Simulation summary

- In3Al2P2As3 (R3m), +1% biaxial strain in the (0001) plane, other dimensions held: B3LYP calculated smallest direct gap 1.123 eV, energy relative to the unstrained cell 2.414 meV/atom, mean in-plane stress, positive in tension 1.444 GPa
- orthorhombic HfPdIn (Cmcm, orthorhombic): LDA density of states within about 0.2 eV of the Fermi level 0.586 states/eV per atom
- M'-type YTaO4, shear strain of +4.5% between the [010] and [100] directions: PBEsol energy relative to the unstrained cell 5.562 meV/atom, shear stress 3.260 GPa
- antiperovskite Sc3InN (Pm-3m), -3.6% uniaxial strain along [110]: optB88-vdW lowest optical phonon at the zone centre (negative if imaginary) 144.0 cm⁻¹
- orthorhombic CaSnO3 (Imma, orthorhombic): PBEsol calculated smallest direct gap 2.454 eV
- rhombohedral Zr3S2SeTe3 (R3, rhombohedral): HISS (remark: doubtful) calculated band gap 0.41 eV
- CuPS4 (P-1): AK13 (remark: doubtful) mean electron effective mass 1.78 m_e
- orthorhombic Ca2AuNi2 (Immm, orthorhombic): HSE06 calculated band gap 0.00 eV
- cubic ScZrRuRh (F-43m, cubic): r2SCAN (remark: without LO-TO splitting) highest zone-center phonon frequency 253 cm-1
- tetragonal LiBSnO4 (I-4, tetragonal): PBEsol lowest optical phonon at the zone centre (negative if imaginary) 189.8 cm⁻¹, mean electronic relative permittivity 3.442, long-wavelength refractive index (mean over directions) 1.855, birefringence (extraordinary less ordinary index) 0.028
- tetragonal ZrPd2Cu (I4/mmm, tetragonal), constrained to the ZrPd2Au lattice: HISS calculated band gap 0.00 eV
- rhombohedral Lu2OSeF2 (R-3m, rhombohedral), under biaxial strain of -2% in the (11-20) plane: HSE12+SOC calculated smallest direct gap 4.114 eV
- monoclinic Mg3VO4 (P2/c, monoclinic), under biaxial strain of -3.6% in the (100) plane: HSE06 calculated smallest direct gap 3.779 eV, largest spin moment on one atom 2.281 μB, mean in-plane stress, positive in tension -15.45 GPa
- monoclinic Sr5MgO6 (C2/m, monoclinic): mBJ calculated smallest direct gap 5.105 eV
- orthorhombic ScCoMnGe2 (F222, orthorhombic): PBEsol+DMFT largest lasting moment of a d shell in the paramagnet 2.768 μB, largest instantaneous moment of a d shell 3.097 μB
- Zr2GaN (R-3m): PBEsol (remark: without LO-TO splitting) highest zone-center phonon frequency 526 cm-1
- rhombohedral AuAlS2 (R-3m, rhombohedral): rev-vdW-DF2 elastic Debye temperature 273.8 K
- orthorhombic Ti2CSi (Pmn21, orthorhombic): PBEsol volume 12.0 Å³/atom
- rhombohedral Ga2AlIn2Sb5 (R3m, rhombohedral): HSE06 calculated band gap 0.43 eV
- orthorhombic NbZrCN (Pmm2, orthorhombic): PBEsol density of states within about 0.2 eV of the Fermi level 0.242 states/eV per atom, shear modulus (Hill average) 157.8 GPa, Young's modulus (Hill average) 399.8 GPa, Poisson's ratio (Hill average) 0.267, longitudinal speed of sound in a polycrystal 8.052 km/s, transverse speed of sound in a polycrystal 4.539 km/s
- 1T-NbTe2 (P-3m1): HSE06+D3(BJ) volume 24.0 Å³/atom; vs lab value: NbTe2 (C2/m): volume = 26.20 Å³/atom (diffraction)
- cubic YPd2Ga (Fm-3m, cubic): PBEsol lowest optical phonon at the zone centre (negative if imaginary) 79.26 cm⁻¹
- orthorhombic BaSrCa2I8 (Immm, orthorhombic): MACE-MPA-0 (machine-learned potential) volume 49.0 Å³/atom
- tetragonal Bi2O2Se (I4/mmm, tetragonal), uniaxial strain ∥ [001]: +0.5%: TM volume 18.4 Å³/atom; vs lab value: unstrained Bi2O2Se (I4/mmm): volume = 18.49 Å³/atom (diffraction)
- monoclinic K2CaZn2Te4 (C2/m, monoclinic), constrained to the K2CaCd2Te4 lattice: HSE06 calculated band gap 2.09 eV
- TaNbS2Se2 (P3m1): r2SCAN+rVV10 density of states within about 0.2 eV of the Fermi level 0.838 states/eV per atom
- orthorhombic CaPd2GeAs (Fmm2, orthorhombic): r2SCAN density of states within about 0.4 eV of the Fermi level 0.440 states/eV per atom, highest zone-centre vibration of the computed cell 233.2 cm⁻¹
- tetragonal NaAgAl2S4 (I-4, tetragonal), under biaxial strain of +1% in the (001) plane: CHGNet 0.3.0 (machine-learned potential) volume 22.3 Å³/atom
- Ti2Ge3C5 (R3m): PET-OMAD-S (machine-learned potential) lowest optical phonon at the zone centre (negative if imaginary) 78.31 cm⁻¹, mean lattice thermal conductivity at 300 K 81.53 W/(m K), lattice thermal conductivity across the c axis at 300 K 104.6 W/(m K), lattice thermal conductivity along the c axis at 300 K 35.43 W/(m K), mean lattice thermal conductivity at 300 K with a single isotope of each element 132.7 W/(m K)
- 211 MAX phase Ta2AlC, under biaxial strain of +1.2% in the (10-10) plane: r2SCAN lowest optical phonon at the zone centre (negative if imaginary) 62.83 cm⁻¹
- Sr4PbSe5 (I4/m): r2SCAN mean electron effective mass 0.26 m_e
- rhombohedral TeS2 (R-3m, rhombohedral): HSE06+D3 calculated band gap 0.83 eV